At the GGA-PBEsol level, wurtzite MgSe [P63mc] (+1.5% biaxial strain in the (11-20) plane) shows a V/N of 27 Å³/atom.
At the rVV10 level, Sb4O2S2TeSe [Cm] (-1% uniaxial strain along [010]) shows a V/N of 25 Å³/atom.
According to r²SCAN, Hf2TaZr3N6 [R32] has a V/N of 12 Å³/atom.
At the PET-OMAD-S (machine-learned potential) level, trigonal Cu2Ag [#164] shows a V/N of 13 Å³/atom.
At the CHGNet 0.3.0 (machine-learned potential) level, orthorhombic KLiCu2Br4 [#23] (+0.5% uniaxial strain along [010]) shows a V/N of 28 Å³/atom.
According to GGA-PBEsol, Mg4NiRh [P2/m] has a V/N of 17 Å³/atom.
At the r²SCAN level, cubic ordered Mg0.25Zn0.75S [#215] shows a V/N of 20 Å³/atom.
According to r²SCAN+SOC, tetragonal NbZrN [#129] has a V/N of 15 Å³/atom.
According to r²SCAN, trigonal Cs4Sn3PbSb4 [#156] (-0.8% biaxial strain in the (10-10) plane) has a V/N of 42 Å³/atom.
According to optPBE-vdW, SrCa5P3At3 [Cm] (at 4.5 GPa) has a V/N of 29 Å³/atom.
At the LDA level, monoclinic W4CuAgAl6 [#12] shows a V/N of 14 Å³/atom.
According to PET-OMat-S (machine-learned potential), hexagonal ordered Si0.5Ge0.5 [#187] (at 1.5 GPa) has a V/N of 22 Å³/atom.
According to HSE12, triclinic Cs3AuF6 [#2] (at 4 GPa) has a V/N of 20 Å³/atom.
According to PET-MAD-S 1.6 (machine-learned potential), Hf2ZrRh [P4/mmm] (-0.8% uniaxial strain along [110]) has a V/N of 20 Å³/atom.
According to PET-MAD-S 1.6 (machine-learned potential), trigonal LaYO3 (lanthanum yttrium oxide) [#164] (+2% uniaxial strain along [0001]) has a V/N of 15 Å³/atom.
At the r²SCAN+rVV10 level, monoclinic CaGeCl4 [#12] shows a V/N of 26 Å³/atom.
At the PET-MAD-S 1.6 (machine-learned potential) level, triclinic InGaAlBAsN3 [#1] shows a V/N of 13 Å³/atom.
According to r²SCAN, monoclinic MgSiSb2 [#8] has a V/N of 30 Å³/atom.
At the MACE-MPA-0 (machine-learned potential) level, orthorhombic Mg2Hg2STe3 [#25] shows a V/N of 33 Å³/atom.
At the SCAN level, gamma-CuBr [F-43m] shows a V/N of 22 Å³/atom. Experimentally, it has a volume of 23.03 Å³/atom (diffraction).
At the HSE level, SnPbGe4S2Te4 [Cm] (+3% biaxial strain in the (001) plane) shows a V/N of 28 Å³/atom.
According to PET-OMat-S (machine-learned potential), rhombohedral In3Ga2B2P7 [#160] has a V/N of 20 Å³/atom.
At the HSE level, monoclinic Au2Sc2SeS3 [#8] shows a V/N of 26 Å³/atom.
At the HSE06+D3 level, GaBrI2 [C2/m] (at 1.5 GPa) shows a V/N of 37 Å³/atom.